Calculated properties

| formula | symmetry | case | theory | remark | result | experimental value |
|---|---|---|---|---|---|---|
| Pt4AuCuSn2 | No. 38 | - | DFT (PBEsol) | - | density 16.44 g cm⁻³; mean nearest-neighbour distance 2.748 angstrom; lattice parameter along the a axis 4.677 angstrom; b lattice parameter 5.679 angstrom; c 9.719 angstrom; Pt-site bond length averaged over the 12 nearest neighbours 2.842 angstrom | - |
| TiMnO4 | No. 31 | - | DFT (PBE) | not the ground state | magnetic moment per atom 0.50 μB per atom | - |
| GeBi2Te4 | No. 166 | - | PET-MAD-S 1.6 (machine-learned potential) | doubtful: it includes the strain energy of another functional's geometry | formation enthalpy 0.01 eV atom⁻¹ | formation enthalpy -149.8 kJ/mol (298 K, EMF) |
| TlInAsBr | No. 69 | -1% (100) biaxial strain | PET-OMat-S (machine-learned potential) | - | volume per atom 30.4 Å^3/atom | - |
| dhcp aluminum | - | - | DFT (PBE) | - | volume per atom 16.5 Å^3/atom | Al (Fm-3m): volume 16.41 Å³/atom (diffraction) |
| hexagonal tantalum disilicide | - | under uniaxial strain of +3% in the [1-100] direction | PET-OMAD-S (machine-learned potential) | - | strain energy Es 11.36 meV per atom; σ_uniaxial (tensile > 0) 8.187 GPa | - |
| LiCuCl2 | No. 166 | at 3 GPa | PW91 | - | volume per atom 16.1 Å^3/atom | - |
| Fe7Pt4Ni3 | No. 6 | - | DFT (PBEsol) | - | density 12.95 g cm⁻³; mean nearest-neighbour distance 2.515 angstrom; lattice parameter along the a axis 5.805 angstrom; b lattice parameter 3.666 angstrom; c 8.201 angstrom; cell angle beta (conventional cell) 98.25 ° | - |
| Zn3Sb2O8 | No. 15 | - | DFT (PBE) | - | formation enthalpy -1.22 eV atom⁻¹ | - |
| zinc germanium nitride | No. 14 | - | DFT (PBEsol) | - | total energy with respect to the Pna21 structure 79.82 meV per atom | - |
| MgCdSnGeO6 | No. 146 | - | DFT (PBEsol) | - | volume per atom 11.2 Å^3/atom | - |
| Fe3Co2Ni | P2/m | +2% biaxial strain in the (100) plane | MACE-MPA-0 (machine-learned potential) | - | strain energy Es 10.20 meV per atom; average in-plane normal stress (+ tensile, − compressive) 6.698 GPa | - |
| RhCoCuNi | No. 25 | ordered Pmm2 structure with 100% unlike-atom pairs | AM05 | - | computed band gap Eg 0.00 eV | - |
| GaAl2BN4 | No. 187 | at 2 GPa | PBE+D3(BJ) | - | volume per atom 11.4 Å^3/atom | - |
| AlBNP | No. 187 | - | PET-OMat-S+D3(BJ) (machine-learned potential) | - | volume per atom 14.3 Å^3/atom | - |
| Sn2CSi | No. 160 | +0.5% (0001) biaxial strain | DFT (PBE) | - | volume per atom 22.0 Å^3/atom | - |
| Mg4I5Br3 | - | sheet, +4.5% biaxial strain in its plane | DFT (PBE) | - | strain energy Es 20.43 meV per atom; mean normal membrane stress (tension positive) 1.415 N/m | - |
| Mg2Cu3O5 | No. 44 | - | MACE-MPA-0 (machine-learned potential) | - | volume per atom 10.8 Å^3/atom | - |
| VCoSi | No. 62 | -3% (001) biaxial strain | DFT (PBEsol) | - | volume per atom 11.2 Å^3/atom | unstrained VCoSi (Pnma): volume 12.23 Å³/atom (293 K, diffraction) |
| TiCo2Al | No. 123 | +3% (110) biaxial strain | EAM (force field) | - | strain energy Es -2.506 meV per atom; average in-plane normal stress (+ tensile, − compressive) -0.128 GPa | - |
| HfTiSi2 | Cmmm | at 10 GPa | DFT (PBEsol) | doubtful | avg. Fermi velocity vF 4.570 10⁵ m/s | - |
| Na2ZnHfO4 | No. 12 | +2.4% [010]/[100] shear strain | PBE0 | - | computed lowest direct bandgap 5.801 eV | - |
| 4H-silicon carbide | - | +2.25% biaxial strain parallel to (0001), zero out-of-plane strain | MEAM (force field) | - | strain energy Es 20.47 meV per atom; average in-plane normal stress (+ tensile, − compressive) 13.54 GPa | - |
| TiCrN2 | No. 123 | - | DFT (LDA) | - | magnetic moment per atom 0.55 μB per atom | - |
| tetragonal potassium hexabromostannate | No. 128 | -1.2% (001) biaxial strain | PBE+D3 | - | volume per atom 33.4 Å^3/atom | - |
| SnSiO4 | No. 4 | at 5 GPa | HSE06@PBE | - | computed lowest direct bandgap 4.594 eV | - |
| NbVN2 | No. 25 | - | DFT (PBE) | - | first-shell N bond distance (max.) 2.189 angstrom | - |
| Cu3PbO4 | No. 8 | same cell size and shape as Sn3PbO4 | rev-vdW-DF2 | - | magnetic moment per atom 0.04 μB per atom | - |
| Ba4MnTaO8 | Cmmm | - | PBE+U | - | formation enthalpy -3.10 eV atom⁻¹ | - |
| Mg2ZnHgSTe3 | No. 25 | +0.5% (001) biaxial strain | DFT (PBEsol) | - | electron band mass 0.11 m0 | - |
| rock-salt zinc oxide | No. 225 | +0.8% (001) biaxial strain | DFT (PBEsol) | - | volume per atom 9.8 Å^3/atom | unstrained ZnO (P63mc): volume 11.90 Å³/atom (293 K, diffraction) |
| ZrTiO4 | I-4m2 | +2% biaxial strain in the (001) plane, other dimensions held | DFT (r2SCAN) | - | lowest ω_opt(Γ) (< 0 if imaginary) -236.4 cm-1; mean clamped-ion dielectric constant 5.125; direction-averaged n(0) 2.264; birefringence Δn (ne − no) -0.113 | ZrTiO4 (Pbcn): refractive index 2.2 (film, at 500 nm) |